MgIrZn2 (I4/mmm, no. 139) was studied in the RPA on formation and cohesion (on PBEsol's orbitals), where its formation energy by the RPA equals -0.30 eV per atom. tetragonal MoGe2 was studied in the RPA on formation and cohesion (on PBEsol's orbitals), where its formation energy by the RPA equals -0.18 eV per atom and its cohesive energy by the RPA equals 4.76 eV per atom. PdRhTe2 (P-3m1, no. 164) was studied in the RPA on formation and cohesion (on PBEsol's orbitals), where its formation energy by the RPA equals -0.35 eV per atom and its cohesive energy by the RPA equals 3.66 eV per atom. Ca2AsF (Pmmn, no. 59) was studied in the RPA on formation and cohesion (on PBEsol's orbitals) (remark: from grey As), where its formation energy by the RPA equals -2.30 eV per atom. Within the RPA on formation and cohesion (on PBEsol's orbitals), ScZrB4 (P6/mmm) (remark: from hcp Zr) is found to have a formation energy by the RPA of -0.98 eV per atom. Within the RPA on formation and cohesion (on PBEsol's orbitals), Pt3Ge (I4/mcm, no. 140) is found to have a formation energy by the RPA of -0.33 eV per atom. Within the RPA on formation and cohesion (on PBEsol's orbitals), VTcB2 (Pmc21, no. 26) is found to have a formation energy by the RPA of -0.62 eV per atom and a cohesive energy by the RPA of 6.34 eV per atom. In experiments on LaZn2 (Imma), the formation enthalpy is -0.349 eV per atom (give or take 0.061, at 298 K, by solution calorimetry in tin). LaZn2 (Imma) was studied in the RPA on formation and cohesion (on PBEsol's orbitals), where its formation energy by the RPA equals -0.35 eV per atom.